DFT results

When alpha-germanium telluride (space group R3m) is calculated with r2SCANh, the calculated lowest direct bandgap is 1.20 eV, the calculated E_g (with SOC) is 0.71 eV, the mass density is 5.92 g/cc and the decomposition energy ΔE_d (compound minus competing phases) is 45 meV per atom. When it is measured, the band gap is 0.6 eV (distorted rock salt) and the density is 6.18 g/cm³ (rhombohedral, 300 K). When a (0001) slab of Mg2PtCu3 (space group R-3m) is calculated with r2SCAN, the γ_surf is 1.6 J/m². When Hf2Ru12P7 (space group P-6) is calculated with r2SCAN, the mass density is 10.28 g/cc, the decomposition energy ΔE_d (compound minus competing phases) is -95 meV per atom, the cohesive energy (E_coh) is 6.09 eV per atom and the density of states at the Fermi energy is 0.13 per eV per atom. When HgZn2S3 (space group Cc) (face: (0 1 0), atoms: as cut) is calculated with a search for surface states (r2SCAN+rVV10), the calculated total extent of surface states into the band gap is 0.19 eV, the calculated energy by which filled surface states extend into the bandgap is 0.01 eV and the calculated intrusion of empty surface bands into the bulk gap is 0.18 eV. We ran r2SCAN on a (210) slab of TiGe (space group Pnma) and found that its vacuum work function is 4.3 eV. We ran HSE06 on SmCuAsO (space group P4/nmm) and found that its E_f is -1.8 eV per atom. When Ca_Bi in Ba2Bi2O5 (space group P21/c) is calculated with r2SCAN, against HSE06's band edges, the donor ionization energy is 2.16 eV, the acceptor transition level relative to the valence band maximum is 0.77 eV and the depth of the defect's deepest level from the nearer band edge is 0.77 eV. When Al2Ge2O7 (space group C2/c) is calculated with r2SCAN+rVV10, the bulk modulus B_0 is 121 GPa.